{"formula": "ScCsCl3", "sg": "P63/mmc", "xc": "r2SCAN+rVV10", "volume [Å3/atom]": 28, "experiment": "volume 28.28 Å³/atom (diffraction)"}
{"formula": "FeNiMnAl", "sg": "I4/mmm", "case": "random solid solution", "xc": "r2SCAN", "volume [Å3/atom]": 12}